Computed values

formula  symmetry  case  functional  remark  result  experimental value
gray antimony (Sb)  -  +2% biaxial (0001) strain at constant perpendicular cell length  MACE-MPA-0 (machine-learned potential)  -  lowest zone-center optical phonon frequency (negative if imaginary) 119.3 cm⁻¹  -
SrCaRu2O6  I-42m  at 8 GPa  LDA  -  calculated band gap 0.00 eV  -
ordered W0.5Mo0.5Al5  P312  -  PBEsol  -  lattice parameter along the a axis 4.874 angstrom; c 8.822 angstrom; crystal density 5.028 g/cm³; ⟨dNN⟩ 2.734 angstrom  -
LaPt2GeSi  Pmm2  biaxially strained by +1.5% in the (100) plane  PBE  -  volume 19.7 Å³/atom  -
trigonal Te  P3121  -  vdW-DF-cx  -  volume 32.4 Å³/atom  volume = 33.94 Å³/atom (diffraction)
β-NaS  P63/mmc  -  r2SCAN  -  directional harmonic mean hole mass ⟨1/mh*⟩⁻¹ 1.021 mₑ  -
PtNiAgCu5 intermetallic  Pmm2  -  SevenNet-0 (machine-learned potential)  without LO-TO splitting  maximum zone-center phonon frequency (no LO-TO splitting) 235 cm⁻¹  -
InB3N2As2  Pmm2  -  rev-vdW-DF2  -  volume 14.5 Å³/atom  -
ZrSiC2  P6_3mc  -  HSE06@PBE  -  calculated Eg (direct) 1.308 eV  -
AgInP2C2  P-3m1  pressure: 3 GPa  PBEsol  -  lattice parameter along the a axis 2.894 angstrom; c 11.31 angstrom; crystal density 6.246 g/cm³; ⟨dNN⟩ 2.171 angstrom; mean distance d_avg of the 3 nearest atoms from the P site 1.810 angstrom  -
IrPt intermetallic  R-3m  biaxially strained by +1.5% in the (10-10) plane  r2SCAN  -  volume 15.0 Å³/atom  -
Sr2HfMnO6 (strontium hafnium manganese oxide)  P4/mmm  biaxially strained by -2.4% in the (001) plane  PBEsol  not the ground state  (001) out-of-plane strain 1.190 %  -
Cs3Bi intermetallic  Fm-3m  -  PBE  -  Poisson's ratio νH in the Hill approximation 0.298  -
NaSrIn3P4 (sodium strontium indium phosphide)  P-43m  biaxially strained by +1% in the (001) plane  PBE+D3(BJ)  -  calculated band gap 0.24 eV  -
ordered Ta0.5Nb0.5P  Imm2  biaxially strained by +2% in the (001) plane  PBE  -  strain energy per atom 14.24 meV atom⁻¹; half-trace of the in-plane stress tensor (compression negative) 7.045 GPa  -
ordered Si0.5Ge0.3Sn0.2  R3m  uniaxially strained by +1.2% along [0001]  PBEsol  -  volume 23.7 Å³/atom  -
ordered Sn0.375Ge0.625  Pmm2  -  PBEsol  -  calculated band gap 0.00 eV  -
La2RuAlO6  P4/mmm  at 3 GPa  PBEsol  -  volume 11.3 Å³/atom  -
TiSiO4  Cc  -  LDA  doubtful  directional harmonic mean hole mass ⟨1/mh*⟩⁻¹ 1.596 mₑ  -
CaPbHfTiO6  P-42c  -  PBEsol+U  -  relative energy E_rel (reference: I-4 ordering) 7.749 meV atom⁻¹  -
CdZnSeTe  Pm  biaxially strained by +2% in the (001) plane  PET-MAD-S 1.6+D3(BJ) (machine-learned potential)  -  volume 28.6 Å³/atom  -
FeCoB2  I-4m2  +1% uniaxial strain along [100]  PBEsol  -  DOS within ~0.2 eV of EF 0.567 states/eV per atom; spin polarisation of the electronic states near the Fermi level -44.05 %; largest atomic spin magnetic moment 1.497 μ_B; strain energy per atom 0.774 meV atom⁻¹; applied uniaxial stress (σ > 0 for tension) 3.154 GPa  -
Ag3Zn3Ge2 (silver zinc germanide)  Pmm2  -  PET-OMat-S (machine-learned potential)  without LO-TO splitting  maximum zone-center phonon frequency (no LO-TO splitting) 166 cm⁻¹  -
AgCu7O4 (silver copper oxide)  C2/m  biaxially strained by +1.5% in the (001) plane  PBE  -  strain energy per atom 0.569 meV atom⁻¹; half-trace of the in-plane stress tensor (compression negative) 0.365 GPa  -